First-principles data

indium aluminum arsenide In2AlAs3 in #9, (010) surface plane, 12.8 Å film by GGA-PBEsol (remark: doubtful: it includes the strain energy of another functional's geometry) → surface energy 0.7 J/m²
indium gallium phosphide In3GaP4 in #8, (010) surface plane, 4.1 Å film by r2SCAN+rVV10 → IP 5.7 eV
GaInNSb in #156 by GGA-PBE → V/N 23 Å³/atom
chalcopyrite silver gallium sulfide in #122 by PET-MAD-S 1.6 (machine-learned potential) → V/N 22 Å³/atom; vs measured: volume 21.30 Å³/atom (diffraction)
Zn5SSe2Te2 in R3m, (11-20) surface, 6.2 Å film by GGA-PBE → surface energy 0.3 J/m²
BiSb3TeSe5, freestanding sheet by GGA-PBEsol → mean NN distance 2.822 Å, thickness excluding van der Waals radii 7.150 Å, lattice parameter a 4.063 Å, b-axis length 7.041 Å, average distance from Te to its 3 nearest neighbors 3.089 Å, average distance from Se to its 3 nearest neighbors 2.846 Å
W2MoTe2SSe3, sheet by PBE+rVV10L (remark: doubtful) → IP 5.0 eV
NiO in Fm-3m by HSE (remark: not the ground state) → magnetic moment 1.0 μB/atom